Simulation summary

- Al3Ga2P5(010) surface in Cm, d_slab = 7.7 Å: HSE06@PBE VBM depth below vacuum 6.1 eV
- Sc4InN5 in I4/m, (001) surface, 6.8 Å film: DFT-LDA VBM depth below vacuum 4.3 eV
- orthorhombic GeSe, two-dimensional crystal, N = 3 layers: HSE06@PBE VBM depth below vacuum 4.8 eV; vs measured: GeSe (orthorhombic layered, Pnma): ionisation energy = 5.48 eV (XPS)
- Nb3N5(001) surface in Cmcm, d_slab = 15.5 Å: DFT-LDA VBM depth below vacuum 4.9 eV
- CsCl in Pm-3m, (110) surface, 16.8 Å film: PBE+D4 VBM depth below vacuum 5.2 eV; vs measured: CsCl (Pm-3m): ionisation energy = 7.71 eV (photoelectric threshold)
- AlInPAs(010) surface in Cc, d_slab = 12.2 Å: RPBE VBM depth below vacuum 5.2 eV
- NiPO3 in C2/m, two-dimensional crystal, 1 ML: DFT-LDA (remark: not the ground state) VBM depth below vacuum 7.4 eV
- Ga3As2Sb in P3m1, (11-20) surface, 6.2 Å film: DFT (PBEsol) VBM depth below vacuum 4.9 eV
- CdZn2Te3 in P3m1, (11-20) surface, 4.5 Å film: DFT (PBEsol) VBM depth below vacuum 5.4 eV
- β-GaSe, two-dimensional crystal, N = 3 layers: optB86b-vdW VBM depth below vacuum 5.5 eV; vs measured: GaSe (P-6m2): ionisation energy = 5.4 eV (ultraviolet photoemission in ultrahigh vacuum)
- HInO2(100) surface in Pmn21, d_slab = 10.0 Å: PBE0@PBE VBM depth below vacuum 8.2 eV
- SnGeS2Se2, two-dimensional crystal: DFT (r2SCAN) VBM depth below vacuum 6.2 eV
- wurtzite BP in P63mc, (10-10) surface, 11.1 Å film: DFT (PBE) VBM depth below vacuum 5.0 eV
- Cd2HgS2Te in P3m1, (11-20) surface, 6.4 Å film: DFT (PBEsol) VBM depth below vacuum 5.5 eV
- β-Ge3N4 in P63/m, (0001) surface, 6.2 Å film: HSE06@PBE VBM depth below vacuum 7.1 eV
- V2CaO6(010) surface in C2/m, d_slab = 7.3 Å: HSEsol VBM depth below vacuum 8.4 eV
- V2O5, (010) film, about 12 Å thick, with Se for the outermost O: hybrid DFT (HSE06) VBM depth below vacuum 6.7 eV
- Ge in Ia-3, (110) surface, 9.8 Å film, hydrogen-capped: rSCAN VBM depth below vacuum 4.5 eV
- wurtzite-derived ZnSiN2(100) surface, d_slab = 10.5 Å: HSE06@PBE VBM depth below vacuum 6.6 eV
- HfSiO4(110) surface in F-43m, d_slab = 11.7 Å: DFT (PBE) VBM depth below vacuum 5.5 eV
- wurtzite SiC(10-10) surface, H-capped slab of thickness 16.1 Å: DFT (PBEsol) VBM depth below vacuum 4.9 eV
- rutile-type CaBr2 in P42/mnm, (001) surface, 6.6 Å film: SCAN VBM depth below vacuum 6.5 eV
- double perovskite MoZnBa2O6(110) surface, d_slab = 5.8 Å: DFT (r2SCAN) VBM depth below vacuum 5.5 eV
- Al2GaP3(010) surface in Imm2, d_slab = 17.4 Å: PBE+D3(BJ) VBM depth below vacuum 5.5 eV